DFT results

| Compound | Symmetry | System | Method | Remark | Cell volume per atom [Å³/atom] | expt. |
|---|---|---|---|---|---|---|
| ordered In$_{0.5}$Ga$_{0.5}$As$_{0.5}$Sb$_{0.5}$ | Pmm2 | - | PET-MAD-S 1.6 (machine-learned potential) | - | 29 | - |
| ordered Ga$_{0.5}$Al$_{0.5}$P$_{0.75}$As$_{0.25}$ | Amm2 | - | DFT-PBEsol | - | 21 | - |
| ordered Zn$_{0.25}$Cd$_{0.75}$O | P$\bar{4}$3m | +1% biaxial strain in the (001) plane | PET-OMat-S+D3(BJ) (machine-learned potential) | - | 15 | - |
| Hf$_{2}$ZrNbO$_{8}$ | Pmm2 | - | DFT-PBE | - | 11 | - |
| ZrO$_{2}$ | P4$_{2}$/nmc | +1.5% uniaxial strain along [110] | rigid-ion Morse (force field) | doubtful | 11 | unstrained ZrO2 (P42/nmc): volume 11.16 Å³/atom (diffraction) |
| InB$_{3}$N$_{4}$ | P$\bar{6}$m2 | - | PBE+D3(BJ) | - | 12 | - |
| CoAl | R$\bar{3}$m | -1.5% uniaxial strain along [11-20] | DFT-PBEsol | - | 12 | - |
| Ti$_{4}$Fe$_{2}$B | Fd$\bar{3}$m | - | DFT-PBE | - | 14 | - |
| ordered In$_{0.8}$Ga$_{0.2}$P$_{0.8}$As$_{0.2}$ | Cm | +1% biaxial strain in the (001) plane | DFT-PBEsol | - | 25 | - |
| Cs$_{2}$TeSe$_{2}$ | Cmc2$_{1}$ | +1.6% uniaxial strain along [010] | PET-OMAD-S (machine-learned potential) | - | 37 | - |
| CoNiCu$_{2}$ | Imm2 | - | DFT-PBEsol | - | 11 | - |
| rutile SnO$_{2}$ | P4$_{2}$/mnm | - | PET-MAD-S 1.6 (machine-learned potential) | - | 12 | volume 11.91 Å³/atom (diffraction) |
| HfCo$_{3}$P$_{2}$ | P6/mmm | - | DFT-r2SCAN | doubtful | 12 | - |
| Ag$_{9}$In$_{2}$Sn | P2/m | - | DFT-PBEsol | - | 18 | - |
| hexagonal CdSe | - | -1.2% biaxial strain in the (0001) plane | DFT-PBE | - | 29 | unstrained CdSe (P63mc): volume 28.05 Å³/atom (diffraction) |
| tetragonal BaTiO$_{3}$ | P4mm | +1.5% biaxial strain in the (001) plane | PET-MAD-S 1.6 (machine-learned potential) | - | 13 | unstrained BaTiO3 (P4mm): volume 12.86 Å³/atom (diffraction) |
| VMoN$_{2}$ | P$\bar{6}$m2 | - | MACE-MPA-0 (machine-learned potential) | - | 9 | - |
| SiGe | P63/mmc | - | DFT-PBEsol | - | 21 | - |
| PbZn$_{2}$SSe$_{2}$ | P$\bar{3}$m1 | - | PET-OMAD-S (machine-learned potential) | - | 20 | - |
| ordered FeW$_{0.5}$Mo$_{0.5}$O$_{4}$ | P2 | -1.6% biaxial strain in the (010) plane | PET-OMat-S (machine-learned potential) | - | 12 | - |
| TaNbO$_{5}$ | C2/m | at 6 GPa | PET-OMat-S (machine-learned potential) | - | 14 | - |
| Li$_{2}$HgV$_{3}$O$_{8}$ | P$\bar{1}$ | - | PBE+U | - | 12 | - |
| ordered HgS$_{0.75}$Se$_{0.25}$ | P3m1 | - | DFT-PBE | - | 28 | - |
| CaAl2Si2 | P-3m1 | - | DFT-PBE | - | 21 | volume 21.11 Å³/atom (diffraction) |
| Cs$_{2}$Fe$_{2}$As$_{2}$O$_{7}$ | Imm2 | - | PBE+U | - | 21 | - |
| Sc2InAlO6 | Cm | - | MACE-MPA-0 (machine-learned potential) | - | 12 | - |
| Pb$_{2}$CGe | P3m1 | - | PET-OMat-S (machine-learned potential) | - | 26 | - |
| B20 CoSi | - | - | GFN1-xTB (tight binding) | - | 11 | - |
| MgAl2HfO6 | Pmma | Pmma order with 67% unlike pairs | DFT-PBE | - | 10 | - |
| ordered Mg$_{0.5}$Zn$_{0.5}$O | P3m1 | at 2.5 GPa | DFT-PBE | - | 12 | - |
| CoPtNi2Si4 | P21/m | - | GFN1-xTB (tight binding) | doubtful: it relaxed to a cell whose proportions differ from the given one's by over 8% | 14 | - |
| Cd2SO | P4/mmm | -0.5% biaxial strain in the (110) plane | PET-OMat-S (machine-learned potential) | - | 17 | - |